| compound | space group | case | method | remark | result | observed |
|---|---|---|---|---|---|---|
| InAlPAs | P3m1 | -1% biaxial strain in the (0001) plane | GFN1-xTB (tight binding) | - | lowest Γ-point phonon frequency excluding acoustic modes (imaginary reported as negative) 11.86 cm^-1 | - |
| RhCo3Pt | R3m | +1.6% biaxial strain in the (0001) plane | DFT (PBEsol) | - | average DOS within approximately ±0.2 eV of the Fermi level 1.300 states/eV per atom; near-E<sub>F</sub> spin polarization -33.38 %; largest on-site spin moment 1.806 μB; ΔE vs. the undeformed cell 9.599 meV per atom; average in-plane stress (tensile positive) 7.818 GPa | - |
| Zn<sub>3</sub>Mg<sub>3</sub>S<sub>5</sub>Se | P3m1 | ε_[11-20] = -1.5%, uniaxial | r2SCAN meta-GGA | - | hole effective mass (harmonic mean over directions) 0.484 m0; ΔE vs. the undeformed cell 1.204 meV per atom; tension-positive uniaxial stress -1.173 GPa | - |
| Fe7Ni | P-6m2 | -1% uniaxial strain along [0001] | PET-OMat-S (machine-learned potential) | - | ΔE vs. the undeformed cell 1.184 meV per atom; tension-positive uniaxial stress -3.640 GPa | - |
| GaB<sub>3</sub>N<sub>2</sub>As<sub>2</sub> | Pmm2 | - | GW (G₀W₀@PBE) | - | computed minimum direct band gap 1.543 eV | - |
| HfCuN<sub>2</sub> | P3m1 | - | DFT-LDA | - | formation enthalpy -0.92 eV/atom | - |
| PtHfSeSTe<sub>2</sub> | - | free-standing 2D crystal | DFT (PBEsol) | - | WF 4.56 eV | - |
| cubic CaF<sub>2</sub> | - | ε_[001] = +1%, uniaxial | DFT (PBE) | - | ρ 3.072 g/cm3; mean nearest-neighbour distance 2.393 angstrom; min. Ca–1NN distance 2.393 angstrom; distance from calcium to the furthest atom in its first coordination sphere 2.393 angstrom; mean transverse normal strain -0.206 % | unstrained CaF2 (CaF2 type, Fm-3m): density = 3.18 g/cm³ |
| SnGe<sub>2</sub>SiO<sub>8</sub> | C2 | (100) in-plane biaxial strain of +1.5% | DFT (PBEsol) | - | computed minimum direct band gap 2.913 eV | - |
| Mn2HgS3 | P3m1 | - | DFT (PBEsol) | - | atomic volume 22.6 Å³/atom | - |
| CrLiNa<sub>2</sub>O<sub>3</sub> | P4<sub>2</sub>/mnm | - | r2SCAN meta-GGA | - | largest on-site spin moment 2.800 μB | - |
| CdI2-type RhTe<sub>2</sub> | - | - | PBE+D3(BJ) | - | ρ 8.530 g/cm3; mean nearest-neighbour distance 2.646 angstrom; lattice parameter a 3.910 angstrom; cell length c 5.265 angstrom; average distance from the Rh site to its 6 nearest neighbors 2.646 angstrom | density = 8.26 g/cm³ (X-ray density), a = 3.92, c = 5.41 Å (CdI2 type, high-temperature form, quenched from 1200 C, X-ray diffraction) |
| ordered Ta<sub>0.5</sub>Nb<sub>0.5</sub>C | Cm | - | MACE-MPA-0 (machine-learned potential) | without LO-TO splitting | ω<sub>max</sub>(Γ) 511 cm^-1 | - |
| rocksalt HfN | - | ε_[001] = -2%, uniaxial | DFT-LDA | - | average DOS within approximately ±0.2 eV of the Fermi level 0.300 states/eV per atom; mean carrier speed at the Fermi energy 10.92 10⁵ m/s | - |
| Zn<sub>2</sub>CdSeTe<sub>2</sub> | Cm | - | DFT (PBEsol) | - | effective mass of electrons 0.07 m0 | - |
| hcp Ag | P63/mmc | +1% uniaxial strain along [0001] | r2SCAN meta-GGA | - | average DOS within approximately ±0.2 eV of the Fermi level 0.275 states/eV per atom; ΔE vs. the undeformed cell 0.749 meV per atom; tension-positive uniaxial stress 1.258 GPa | - |
| Al<sub>2</sub>MgH<sub>8</sub> | - | free-standing 2D crystal | PET-OMat-S (machine-learned potential) | - | lowest Γ-point phonon frequency excluding acoustic modes (imaginary reported as negative) 149.2 cm^-1 | - |
| ScKF<sub>4</sub> | I-4m2 | - | PET-MAD-S 1.6+D3(BJ) (machine-learned potential) | - | formation enthalpy -3.76 eV/atom | - |
| ordered InP<sub>0.5</sub>As<sub>0.5</sub> | P3m1 | - | MS2 | - | atomic volume 26.8 Å³/atom | - |
| ZnLa4HgSe8 | I-4 | -2% biaxial strain in the (001) plane | DFT (PBE) | - | atomic volume 31.8 Å³/atom | - |
| In<sub>2</sub>NP | P-4m2 | - | vdW-DF-C09 | - | B<sub>0</sub> 85 GPa | - |
| trigonal Te | - | P = 3 GPa | PBE+rVV10L | - | atomic volume 30.9 Å³/atom | Te (P3121) at ambient pressure: volume = 33.99 Å³/atom (diffraction) |
| Ni<sub>12</sub>FeMn<sub>3</sub> | P4/mmm | +4.5% (001) biaxial strain, out-of-plane dimension fixed | RPBE | - | net magnetization 1.28 μ_B/atom | - |
| SnHf<sub>2</sub>Cd<sub>3</sub>O<sub>9</sub> | P3m1 | - | HSE06@PBE | - | computed band gap 1.67 eV | - |